First-principles data

Calculations on the (001) surface of TiN (16.8 Å film) with RPBE yield a work function of 2.70 eV. When TiN (Fm-3m) is measured, the work function is 4.7 eV.

With DFT (LDA), we obtain for the (11-20) surface of VBC in P-6m2, hexagonal (4.1 Å film) a work function of 5.47 eV.

Calculations on the point defect Sb_Se in a sheet of W3S4Se2 (12.5% Sb) with DFT (PBE) (remark: doubtful) yield a work function of 5.66 eV.

Calculations on the (10-10) surface of ZrN in P63/mmc, hexagonal (11.0 Å film) with DFT (PBE) yield a work function of 2.63 eV. When ZrN (Fm-3m) is measured, the work function is 3.9 eV.

Calculations on the (100) surface of WPtNi in Imm2, orthorhombic (4.1 Å film) with DFT (PBEsol) yield a work function of 4.93 eV.

With DFT (r2SCAN), we obtain for the (001) surface of ZrSb in P213, cubic (8.4 Å film) a work function of 3.93 eV.

With DFT (LDA), we obtain for the (010) surface of FeNiB in Ima2, orthorhombic (10.0 Å film) a work function of 4.37 eV.

With DFT (PBE), we obtain for the (110) surface of TiTaRu2 in Fm-3m, cubic (4.4 Å film) a work function of 4.30 eV.

Calculations on a (0001)-oriented slab of CoCu2 (about 13 Å thick ({111} on the underlying cubic axes), with Au for the outermost Cu) with rVV10 yield a work function of 5.30 eV.

Calculations on a nanosheet of TaSnS2Se2 in Pm, monoclinic (2 layers) with r²SCAN+D3(BJ) (remark: doubtful) yield a work function of 5.34 eV.

Calculations on a (100)-oriented slab of TiSi (about 10 Å thick, with Al for the outermost Si) with DFT (PBEsol) yield a work function of 3.38 eV.

Calculations on the (010) surface of Zr4CN3 in C2/m, monoclinic (6.5 Å film) with DFT (r2SCAN) yield a work function of 2.95 eV.

With DFT (PBE), we obtain for the (100) surface of LaRh2As2 in P4/nmm, tetragonal (6.5 Å film) a work function of 3.92 eV.

With DFT (LDA), we obtain for a sheet of 4H-NbSe2 in P-6m2 (5 layers) a work function of 5.86 eV. In experiments on NbSe2 (P63/mmc), the work function is 5.9 eV.

With DFT (r2SCAN), we obtain for the (100) surface of Ni2CuSn in Ama2, orthorhombic (4.2 Å film) a work function of 4.65 eV.

With DFT (PBE), we obtain for a (10-10) film of MoC (about 8 Å thick, with As for the outermost C) a work function of 4.89 eV.

With DFT (PBEsol), we obtain for the (11-20) surface of RuCoNi in P3m1, trigonal (3.8 Å film) a work function of 4.52 eV.

Calculations on the point defect Br_S in a sheet of HfTiS2Se2 (under -1.6% of biaxial strain in its plane, 8.33% Br) with DFT (PBEsol) (remark: doubtful) yield a work function of 5.22 eV.

With DFT (PBE), we obtain for the (11-20) surface of MoSiC2 in R3m (7.8 Å film) a work function of 4.58 eV.

With DFT (PBEsol), we obtain for the (11-20) surface of AgAuSSe in R3m (6.0 Å film) a work function of 5.33 eV.

Calculations on the (11-20) surface of InAuNiSn in P3m1, trigonal (4.2 Å film) with DFT (PBE) yield a work function of 4.25 eV.

Calculations on the (10-10) surface of HfZr2N3 in P-3m1 (8.3 Å film) with DFT (PBEsol) yield a work function of 3.79 eV.

With RPBE, we obtain for the (111) surface of fluorite-type CoSi2 (12.3 Å film) a work function of 4.92 eV. Experimentally, CoSi2 (Fm-3m) has a work function of 4.4 eV.

With DFT (PBE), we obtain for the (110) surface of Al2CoCu in P4/mmm (6.0 Å film) a work function of 4.70 eV.